First-principles data

With LDA, we obtain for Zn10PdNi (space group Imm2, No. 44) (uniaxial [010] strain of +2.25%, laterally clamped) a density of states within about 0.4 eV of the Fermi energy of 0.286 states/eV per atom. Calculations on NiVZr2Ge2 (space group P-4m2, No. 115) with HSE06 yield a theoretical E_gap of 0.0 eV. With r2SCAN, we obtain for beta-NaFeO2-type MgSiN2 an average volume per atom of 11 Å3/atom. With PBEsol, we obtain for HgCrO2 (space group R-3m, No. 166) (↑↑↓↓) a mean nearest-neighbour distance of 2.116 Å. Calculations on InScZn3Se6 (space group R3, No. 146) with PBEsol yield a directionally averaged hole effective mass (harmonic mean) of 0.461 mₑ. Calculations on SnCdPb2Se4 (space group R-3m, No. 166) with r²SCAN+SOC (remark: doubtful: the gap is so narrow that the bands may be inverted) yield a directionally averaged hole effective mass (harmonic mean) of 0.165 mₑ. Calculations on Al2In4P5As (space group P3m1, No. 156) with WC (remark: doubtful: it includes the strain energy of another functional's geometry) yield an E_f of -0.3 eV per atom. Calculations on BeCd6S3Te4 (space group R3m, No. 160) (under 4 GPa pressure) with r2SCAN yield a theoretical E_gap of 0.6 eV. With HSE06+D3, we obtain for C2H6Cl5SeTa (space group Cmc2_1, No. 36) (+1% (001) biaxial strain) an average volume per atom of 18 Å3/atom. Calculations on C8H16N2O8S2 (space group P-1) (at 6 GPa) with SevenNet-0+D3(BJ) (machine-learned potential) yield an average volume per atom of 7 Å3/atom. When C8H16N2O8S2 (P-1) at ambient pressure is measured, the volume is 9.32 Å³/atom (295 K, diffraction). Calculations on Mn2CrI6 (space group C2/m, No. 12) (+0.5% (001) biaxial strain) with r²SCAN+rVV10 yield a magnetization M of 1.6 μB per atom. With r²SCAN+D3(BJ), we obtain for MoSe2 (space group P21/m) (-3.6% biaxial strain in the (001) plane) a longest Se–neighbour distance in the first coordination sphere of 2.595 Å and a strain along the (001) plane normal of 3.620 %. Calculations on Sn3Pb3Se5Te (space group P3m1) with MACE-MPA-0 (machine-learned potential) yield an average volume per atom of 30 Å3/atom. Calculations on SnSeTe (space group C2/m) (-1% biaxial strain in the (100) plane) with PBEsol yield an E_strain of 0.661 meV/atom and a mean in-plane stress σ∥ (positive = tensile) of -0.292 GPa. Calculations on Sn2GeS6 (space group R-3) (at 2 GPa) with rev-vdW-DF2 yield a directionally averaged hole effective mass (harmonic mean) of 0.634 mₑ. Calculations on Fr3HCl2 (space group P-3m1, No. 164) with PET-MAD-S 1.6+D3(BJ) (machine-learned potential) yield a C44 of 7.69 GPa, a Poisson's ratio (Voigt–Reuss–Hill average) of 0.298, a longitudinal sound speed in the polycrystalline material of 2.047 km s⁻¹, a S-wave velocity of the polycrystalline material of 1.098 km s⁻¹ and a Debye temperature from elastic constants of 107.8 K. With PBEsol, we obtain for W2Ni2Si3Ge (space group P4mm, No. 99) ([100], [001] shear strain component = +1.5%) a density of states within about 0.2 eV of the Fermi energy of 0.745 states/eV per atom, an E_strain of 0.367 meV/atom and a τ of 0.607 GPa. With HSE06, we obtain for SrAuBi (space group I41md) a density of states within about 0.2 eV of the Fermi energy of 0.257 states/eV per atom. Calculations on Cu2BeI4 (space group I-42m, No. 121) with HSE06 yield a cell parameter a of 6.140 Å, a c lattice constant of 11.34 Å, a ρ of 5.000 g/cc and a mean nearest-neighbour distance of 2.480 Å. With PBEsol, we obtain for TiIrGa (space group P63/mmc) a wavenumber of the lowest-lying optical phonon at the Brillouin zone centre (negative if imaginary) of 44.47 cm^-1. With MACE-MPA-0 (machine-learned potential), we obtain for Cr2Ti4W2Ta (space group C2/m, No. 12) a B0 of 164 GPa. Calculations on C8H12 (space group C2/c, No. 15) (under 6 GPa pressure) with rVV10 yield an electron effective mass m* of 1.02 mₑ. Calculations on η′-Sn5Cu6 with r2SCAN yield a density of states within about 0.4 eV of the Fermi energy of 0.314 states/eV per atom. Calculations on CaGa2S4 (space group I422) with r2SCAN yield a directionally averaged hole effective mass (harmonic mean) of 0.780 mₑ. Calculations on PdNiHf8 (space group P4/mmm, No. 123) (uniaxial [110] strain of -1%) with r2SCAN yield a density of states within about 0.2 eV of the Fermi energy of 0.891 states/eV per atom, an E_strain of 0.752 meV/atom and a tension-positive uniaxial stress of -1.110 GPa. With r2SCAN, we obtain for Pb2HfCaO6 (space group P4mm, No. 99) (remark: doubtful) a mean first-shell distance at the Hf site of 1.930 Å. With PBEsol, we obtain for Sc3CoAg2 (space group P4/mmm) a cell parameter a of 3.183 Å, a c lattice constant of 10.49 Å, a ρ of 6.399 g/cc, a mean nearest-neighbour distance of 2.812 Å, a minimum first-shell distance around Co of 2.701 Å and a longest Co–neighbour distance in the first coordination sphere of 2.701 Å. With HSE06, we obtain for AlGa2B2As5 (space group Cm, No. 8) (+0.5% (010) biaxial strain) a theoretical direct band gap of 1.170 eV. Calculations on hcp Al (space group P63/mmc) (-1.6% uniaxial strain along [0001]) with HSE06 (remark: doubtful: the k-mesh, or the interpolation on it, may be too coarse) yield an average volume per atom of 16 Å3/atom. In experiments on unstrained Al (Fm-3m), the volume is 16.60 Å³/atom (diffraction). Calculations on AgLi2F3 (space group P-3m1, No. 164) (under 1.5 GPa pressure) with r2SCAN (remark: doubtful) yield a directionally averaged hole effective mass (harmonic mean) of 2.901 mₑ. Calculations on 4H-SiC ([1-100], [0001] shear strain component = +3.6%) with rMGGAC yield a directionally averaged hole effective mass (harmonic mean) of 0.616 mₑ. In the lab, unstrained SiC (4H, P63mc) shows a hole mass of 1 m_e (300 K). With r2SCAN, we obtain for Al4Ni5W (space group P4/mmm, No. 123) an average volume per atom of 12 Å3/atom.